r²SCAN predicts that orthorhombic palladium diselenide has a formation energy from the elements of -0.33 eV/atom.

SCAN predicts that rutile ZnF2 [P42/mnm] has a bulk modulus B of 124 GPa. When it is measured, the bulk modulus is 110.54 GPa (rutile, 298 K, adiabatic, Hill average of single-crystal constants, ultrasonic pulse).

r2SCAN0 gives antimony(III) oxide [Fd-3m, no. 227] a theoretical minimum direct band gap of 5.49 eV. Measurements on Sb2O3 (orthorhombic, Pccn) find an optical gap of 3.3 eV.

MS2 gives palladium thiophosphate [P-3m1, no. 164] a formation energy from the elements of -0.34 eV/atom.

MS2 gives Na2ZnGe2S6 [Cc] a formation energy from the elements of -0.80 eV/atom.

revPBE predicts that γ-Ge3N4 [Fd-3m] has a modulus of elasticity in shear (isotropic) of 153 GPa, a Young's modulus (isotropic average) of 367 GPa, a ν (polycrystalline) of 0.199, an elastic modulus C11 of 333 GPa, an elastic modulus C12 of 138 GPa and an elastic modulus C13 of 138 GPa. In the lab, it shows a shear modulus of 141 GPa (γ, spinel, nanoindentation).

RPBE gives potassium zinc cyanide [Fd-3m, no. 227] a modulus of elasticity in shear (isotropic) of 4.67 GPa, a Young's modulus (isotropic average) of 12.6 GPa, a ν (polycrystalline) of 0.350, an elastic modulus C11 of 21.3 GPa, an elastic modulus C12 of 10.4 GPa and an elastic modulus C13 of 10.4 GPa.

G0W0@r2SCAN, plus r2SCAN's shift by spin-orbit coupling gives Ag2Nb(S2)(P2S6) [Pnma] (on the r2SCAN structure) a theoretical minimum direct band gap of 2.93 eV.

r2SCAN+U gives orthorhombic perovskite sodium manganese trifluoride a modulus of elasticity in shear (isotropic) of 28.7 GPa, a Young's modulus (isotropic average) of 75.3 GPa, a ν (polycrystalline) of 0.312, an elastic modulus C11 of 126 GPa, an elastic modulus C12 of 43.7 GPa and an elastic modulus C13 of 55.1 GPa.

PBE0 gives KEuPSe4 [P2_1/m, no. 11] a theoretical band-gap energy of 2.58 eV. When it is measured, the band gap is 1.88 eV.

r2SCANh predicts that Cr5B3 [I4/mcm] has a spin moment per Cr atom of 1.39 μ_B.

BLYP predicts that calcite-type magnesium carbonate has a cell volume per atom of 9.8 Å3/atom. When it is measured, the volume is 9.32 Å³/atom (diffraction).